First-principles data

PBEsol on HSE06 bands + spin-orbit coupling predicts that RbKLi2Se2 in P4mm has an electron mobility at 300 K (mean over directions) of 77.23 cm²/(V s), an electron mobility at 300 K (in the basal plane) of 77.92 cm²/(V s) and an electron mobility at 300 K (along c) of 75.85 cm²/(V s). TPSS gives Cs$_{2}$SrH$_{4}$ in I4/mmm, #139 a volume of 26.2 Å³/atom. r2SCAN meta-GGA predicts that HfPbGe$_{2}$O$_{8}$ in Pmmm, #47 (remark: doubtful: two programs disagree under PBEsol) has a mean lattice thermal conductivity at 300 K of 14.12 W/(m K) and a mean lattice thermal conductivity at 300 K with a single isotope of each element of 14.22 W/(m K). DFT-LDA predicts that RhPd$_{3}$Zn$_{4}$ in P4/mmm, #123 has a volume of 13.2 Å³/atom. r2SCAN+rVV10 gives HfNi$_{2}$P$_{2}$ in P-3m1, #164 a Drude plasma energy (mean over directions) of 5.438 eV, a Drude plasma energy (in the basal plane) of 5.288 eV, a Drude plasma energy (along c) of 5.724 eV, a resistivity times mean free path, ρλ (mean over directions) of 8.067 10⁻¹⁶ Ω m², a resistivity times mean free path, ρλ (in the basal plane) of 8.469 10⁻¹⁶ Ω m² and a resistivity times mean free path, ρλ (along c) of 7.367 10⁻¹⁶ Ω m². LDA+SOC gives hexagonal Mn$_{3}$Ge in P6$_{3}$/mmc, #194 ((0001) in-plane biaxial strain of +0.8%) a magnetic moment of 1.53 μB/atom. Experiment gives unstrained Mn3Ge (D0_22, I4/mmm) a saturation moment per atom of 0.23 μB (298 K, composition Mn3.4Ge). PET-OMAD-S (machine-learned potential) gives Cr in Im-3m, #229 a Poisson's ratio (Hill average) of 0.333, a longitudinal speed of sound in a polycrystal of 6.903 km/s, a transverse speed of sound in a polycrystal of 3.456 km/s and an elastic Debye temperature of 517.4 K. In the lab, it shows a Poisson's ratio of 0.21 (isotropic), a longitudinal speed of sound of 6.65 km/s (isotropic), a transverse speed of sound of 4005 m/s (293 K) and a Debye temperature of 630 K (compiled low-temperature limit). GGA-PBEsol predicts that NaBiHf$_{2}$O$_{6}$ in R3, #146 (uniaxially strained by +1% along [11-20]) has an energy relative to the unstrained cell of 0.769 meV/atom and a uniaxial stress, positive in tension of 1.864 GPa. MS-PBEl gives KTlSeS in Ima2, #46 (uniaxial [010] strain of +2.25%, laterally clamped) a calculated smallest direct gap of 1.702 eV. GGA-PBEsol gives ordered K₀.₅Rb₁.₅PtH₂ in P4̄m2, No. 115 (uniaxial [100] strain of -2.4%) a volume of 25.1 Å³/atom. GGA-PBEsol predicts that SnPb4Se2Te3 in R3m (remark: doubtful: the gap is so narrow that the bands may be inverted) has an electron effective mass of 0.11 m_e. r2SCAN meta-GGA predicts that Zr$_{2}$AuB$_{2}$ in Cmmm, #65 has an electron-phonon coupling constant λ of 0.677 and an electrons' mean free path at 300 K of 5.060 nm. r2SCAN meta-GGA predicts that Ba4PoTe3 in Pm-3m (+1.6% biaxial strain in the (001) plane) has a lowest optical phonon at the zone centre (negative if imaginary) of 38.17 cm⁻¹, a mean electronic relative permittivity of 5.391 and a long-wavelength refractive index (mean over directions) of 2.322. r2SCAN meta-GGA predicts that Na$_{2}$InGaSe$_{4}$ in I-4, #82 (pressure: 0.5 GPa) has a volume of 27.8 Å³/atom. PBE0 gives GaBNAs in P-6m2, #187 (pressure: 2 GPa) (remark: doubtful) a calculated band gap of 0.72 eV. TASK predicts that InGaZnO$_{4}$ in R3m, #160 (uniaxially strained by +1.5% along [1-100]) has a calculated band gap of 2.66 eV. When unstrained InGaZnO4 (phase not stated) is measured, the band gap is 3.4 eV.